Calculated properties

* CaSnO3 [Pnma]: BLYP second-order elastic constant C33 225 GPa, second-order elastic constant C44 66.1 GPa, second-order elastic constant C66 82.2 GPa
* thallium lead iodide (TlPbI3) [Cmcm]: RPBE calculated band gap 2.43 eV [experiment: band gap 2.23 eV (powder, 295 K, diffuse reflectance)]
* pseudo-hollandite Cr5TlSe8: revPBE+D3 (remark: D3 may have made this false) E_f -0.70 eV atom⁻¹
* Os2RbO6 β-pyrochlore: GGA-PBEsol E_f -1.28 eV atom⁻¹
* V2ZnBa2O8 [P21/c]: r²SCAN E_f -2.79 eV atom⁻¹
* pyrochlore neodymium zirconate: r2SCANh Debye temp. 539 K [experiment: Debye temperature 514 K (pyrochlore, powder, calorimetric, heat capacity)]
* lead(II) oxide (PbO) [P4/nmm]: PBE+D3 electronic contribution to the dielectric constant 6.57
* magnesium aluminate spinel [Fd-3m], single point on the r2SCAN geometry: QSGW with the vertex calculated band gap 9.52 eV
* cubic triniobium tin: DFT-LDA second-order elastic constant C33 244 GPa, second-order elastic constant C44 36.8 GPa, second-order elastic constant C66 36.8 GPa [experiment: C44 39.6 GPa (single crystal, 300 K, 24.5 at.% Sn, ultrasonic)]
* 1T-chromium ditelluride: AM05 cell length a 3.744 angstrom, lattice parameter c 6.042 angstrom [experiment: a = 3.79, c = 6.1 Å (1T, quoted from earlier experiment)]
* AlB2-type zirconium diboride: HSEsol second-order elastic constant C33 484 GPa, second-order elastic constant C44 283 GPa, second-order elastic constant C66 284 GPa [experiment: C33 436 GPa (single crystal, 300 K, rectangular parallelepiped resonance), C44 247.5 GPa (single crystal, 300 K), C66 255.4 GPa (single crystal, 300 K, rectangular parallelepiped resonance)]
* alpha-Zn3P2 [P42/nmc]: optB86b-vdW cell volume per atom 18.4 A^3/atom [experiment: volume 18.59 Å³/atom (diffraction)]